Task: estimate the DFT (PBEsol) result for BaHfP2O8 (P-3m1) (+1.5% biaxial strain in the (0001) plane).
Answer: calculated electronic band gap 4.2 eV

Q: What does hybrid DFT (HSE06) give for MoAlOCl4 (C2/m)?
A: The calculated electronic band gap is 0.0 eV.

Q: What does HISS give for Ag4Cl3Br (I-42m) (+0.75% uniaxial strain along [001])?
A: The calculated electronic band gap is 3.2 eV.

In experiments on MgWO4 (P2/c), the optical gap is 4.17 eV (at an unstated temperature, by ultraviolet–visible spectroscopy, on a sample made by solid-state reaction).
Task: estimate the hybrid DFT (HSE06) result for huanzalaite (magnesium tungstate) (under biaxial strain of -2% in the (001) plane).
Answer: calculated electronic band gap 5.0 eV

Task: estimate the hybrid DFT (HSE06) result for Al4CS2O2 (Cmc21).
Answer: calculated electronic band gap 2.6 eV

Task: estimate the vdW-DF3-opt2 result for zirconium ditelluride (ZrTe2) (R-3m, No. 166) (+2.4% [11-20] uniaxial strain).
Answer: calculated electronic band gap 0.0 eV

Experiment gives AgAlSe2 (chalcopyrite, I-42d) a band gap of 2.55 eV.
Q: What does evGW0@PBEsol give for silver aluminum selenide (AgAlSe2) (P42/m, No. 84)?
A: The calculated electronic band gap is 3.9 eV.

Q: What does GW (G₀W₀@r2SCAN) give for KRbNaInF6 (F-43m)?
A: The calculated electronic band gap is 9.6 eV.